Computed values

| formula | symmetry | case | functional | result | experiment |
|---|---|---|---|---|---|
| A15 Nb3Ir | - | Nb-site Rh (Rh_Nb), 1 out of 24 | r²SCAN | lattice parameter along the a axis 5.135 Å; ⟨d_NN⟩ (dopant site, 14-fold coordination) 2.972 Å; relative change in mean atomic volume -0.899 % | - |
| CsAuS | Cmcm | Sb substituting for S, 1 in 8 | HSE | lattice parameter along the a axis 7.180 Å; lattice parameter b 8.636 Å; c 7.093 Å; ⟨d_NN⟩ (dopant site, 2-fold coordination) 2.579 Å; relative change in mean atomic volume 3.480 % | - |
| TiAl2 | I41/amd | - | GGA-PBEsol | lattice parameter along the a axis 3.934 Å; c 24.12 Å | a = 3.971, c = 24.313 Å (powder, X-ray diffraction) |
| Sr2Ca6Ir | Fm-3m | Pt substituting for Ir, 1 in 4 | r²SCAN | lattice parameter along the a axis 11.44 Å; ⟨d_NN⟩ (dopant site, 6-fold coordination) 2.821 Å; relative change in mean atomic volume 0.083 % | - |
| trigonal Bi1 Ca1 Mg2 P1 | P3m1 | - | HSE | lattice parameter along the a axis 4.489 Å; c 7.339 Å; crystallographic density D_x 4.261 g/cm³; average nearest-neighbor distance ⟨d_NN⟩ 2.765 Å; closest atom–atom distance 2.606 Å | - |
| HfGe2 | P3212 | Zr substituting for Hf, 1 in 9 | r²SCAN | lattice parameter along the a axis 5.108 Å; c 7.024 Å; ⟨d_NN⟩ (dopant site, 10-fold coordination) 2.886 Å; relative change in mean atomic volume 0.345 % | - |
| Cu2ZnSiSe4 | Pmn21 | Pb substituting for Si, 1 in 4 | r²SCAN | lattice parameter along the a axis 7.837 Å; lattice parameter b 6.839 Å; c 6.512 Å; ⟨d_NN⟩ (dopant site, 4-fold coordination) 2.668 Å; relative change in mean atomic volume 3.251 % | - |
| tetragonal Co1 Fe2 Pd3 | P4/mmm | - | r²SCAN | lattice parameter along the a axis 2.705 Å; c 11.12 Å; crystallographic density D_x 9.995 g/cm³; average nearest-neighbor distance ⟨d_NN⟩ 2.659 Å; closest atom–atom distance 2.649 Å | - |